First-principles data

According to rVV10, a 2D sheet of SiC (space group R3m, No. 160) (3 layers) (remark: doubtful) has a valence band maximum below the vacuum level of 4.5 eV. Experiment gives SiC (phase not stated) an ionisation energy of 6.46 eV (p-type; sum of electron affinity and band gap).
At the r2SCAN+SOC level, a (10-10)-oriented Zr3Hf2N4 surface (space group P-3m1, No. 164) (11.1 Å film) shows a workfunction of 3.6 eV.
According to DFT-LDA, NiRbC2N2Br (space group I4/mmm, No. 139) has a maximum local spin moment of 1.395 Bohr magnetons.
According to DFT (r2SCAN), Cu2CdAlTe4 (space group Fmm2) has a unit cell dimension a of 8.641 Å, a b-axis lattice constant of 8.660 Å, a length of lattice vector c of 12.21 Å, a density of 5.647 g cm⁻³, an average nearest-neighbour interatomic distance of 2.614 Å and a mean bond length at the Cd site for 4-fold coordination of 2.812 Å.
According to hybrid DFT (HSE06), CaSiO3 (space group Cmcm, No. 63) has a harmonic mean of the directional hole effective masses of 1.058 m_0, a Voigt–Reuss–Hill shear modulus of 149.8 GPa, a Hill Young's modulus EH of 363.2 GPa, an isotropic Poisson ratio (VRH) of 0.212, a longitudinal sound speed in the polycrystalline material of 9.955 km/s and a polycrystalline shear wave velocity of 6.016 km/s. Experimentally, CaSiO3 (wollastonite, P-1) has a longitudinal speed of sound of 7.48 km/s and a transverse speed of sound of 4.26 km/s.
According to r2SCAN-L, Hf3TiN (space group Amm2) (remark: doubtful: it includes the strain energy of another functional's geometry) has a ΔH_mix relative to Ti4N (Cmmm) and Hf4N (Cmmm) of 23.77 meV atom⁻¹.
According to r2SCAN+rVV10, P_Se (site 3 of 3) in MoZrSe3Te (space group P3m1, No. 156) (1 in 12) has a ΔE_sub of 1.5 eV.
At the DFT-LDA level, AuNiPd2 (space group R-3m, No. 166) shows a magnetic moment per atom of 0.3 μ_B/atom.
At the r2SCAN+rVV10 level, Cr6ZrGe6 (space group P6/mmm, No. 191) shows a near-Fermi-level density of states (DOS, window half-width ≈ 0.4 eV) of 0.725 states/eV per atom.
According to MS-PBEl, FeSrBa2O6 (space group I4/m, No. 87) has a magnetic moment per atom of 0.4 μ_B/atom.
According to DFT (PBEsol), a (11-20)-oriented Ni3PtCo surface (space group R3m, No. 160) (6.4 Å film) has an average nearest-neighbour interatomic distance of 2.378 Å, a slab thickness between the outermost nuclei of 5.388 Å and a shortest interatomic distance of 2.291 Å.
At the RS-DDH level, Pd_W in WBaO4 (space group C2/c, No. 15) (1 in 4) (remark: doubtful) shows a calculated largest Eg near the Fermi energy of 3.727 eV.
According to hybrid DFT (HSE06), Ta3Nb3Ga2N2 (space group Cm) has a formation energy of -0.8 eV/atom.
According to HSE12, a (100)-oriented La2GeS5 surface (space group Pbam, No. 55) (3.9 Å film) has a calculated Eg^dir of 1.968 eV.
According to DFT (PBEsol), neutral Va_C (next to 6 Hf) in MoHf4C3N2 (space group R-3m, No. 166) (30-atom cell) has a near-Fermi-level density of states (DOS, window half-width ≈ 0.4 eV) of 0.307 states/eV per atom.
According to DFT (r2SCAN), a (110)-oriented NiThSi surface (space group I41md, No. 109) (7.1 Å film) has a workfunction of 3.5 eV.
At the DFT (r2SCAN) level, AgLaSrSTe2 (space group Cmcm, No. 63) shows a unit cell dimension a of 4.469 Å, a b-axis lattice constant of 14.65 Å and a length of lattice vector c of 10.96 Å.
According to DFT (PBEsol), Al8Pt5Ru3 (space group Pm-3m, No. 221) has an average volume per atom of 14 A^3/atom.
According to DFT (r2SCAN), Nb2BaO6 (space group Pbam, No. 55) has a unit cell dimension a of 6.128 Å, a b-axis lattice constant of 10.47 Å and a length of lattice vector c of 3.898 Å.
According to B3LYP, neutral Va_N (site 3 of 3) in GaMnMg2N4 (space group Pmn21, No. 31) (32-atom cell) has a calculated largest Eg near the Fermi energy of 1.706 eV, a calculated HOMO-LUMO energy gap ΔEHL of 1.706 eV, a net μ_spin per cell of 9 Bohr magnetons and a maximum local spin moment of 2.408 Bohr magnetons.
According to r2SCAN-L, A15 Mo3Si has an average volume per atom of 15 A^3/atom. In the lab, it shows a volume of 14.58 Å³/atom (diffraction).
At the hybrid DFT (HSE06) level, the (110) surface of Ba2PN3 (space group Cmcm) (5.5 Å film) shows a calculated E_gap of 1.3 eV.
At the rVV10 level, a 2D sheet of SnPdS4 (space group P2/m, No. 10) (2 layers) shows an E_vac − E_CBM of 5.6 eV.
At the SevenNet-l3i5 (machine-learned potential) level, the (110) surface of WNi2Cu (space group P4/mmm) (5.6 Å film) shows a surface energy σ of 2.3 J/m².
At the hybrid DFT (HSE06) level, a neutral Sn vacancy in LuPdSn (space group P31m) (27-atom cell) shows a near-Fermi-level density of states (DOS, window half-width ≈ 0.4 eV) of 0.336 states/eV per atom.
At the hybrid DFT (HSE06) level, Ru7SSi8 (space group P1, No. 1) (close pair) shows a calculated HOMO-LUMO energy gap ΔEHL of 0.000 eV.
At the DFT (r2SCAN) level, Zr4MoGa3 (space group I4/mcm) shows a bulk modulus K of 131 GPa.
At the DFT (r2SCAN) level, neutral Va_La in La2CaSbN (space group P4/mmm, No. 123) (30-atom cell) shows a near-Fermi-level density of states (DOS, window half-width ≈ 0.4 eV) of 0.564 states/eV per atom.
At the r2SCAN+rVV10 level, Fe2NiAs (space group I4/mmm) shows a near-Fermi-level density of states (DOS, window half-width ≈ 0.4 eV) of 0.408 states/eV per atom, a spin polarization P close to the Fermi level of -15.71 % and a maximum local spin moment of 2.870 Bohr magnetons.
At the v2-sregTM level, Ga substituting for Pt (next to 5 Se and 1 Te) in Ti2Pt2Se7Te (space group Pm) (1 in 4) shows a near-Fermi-level density of states (DOS, window half-width ≈ 0.4 eV) of 0.440 states/eV per atom.
According to DFT-LDA, Bi substituting for Sb in MgCuSb (space group Cmc21) (1 in 8) has a near-Fermi-level density of states (DOS, window half-width ≈ 0.4 eV) of 0.180 states/eV per atom.
At the DFT (PBEsol) level, a (010)-oriented HfBi2FeO6 surface (space group P21/c, No. 14) (6.0 Å film) shows a valence band maximum below the vacuum level of 4.4 eV.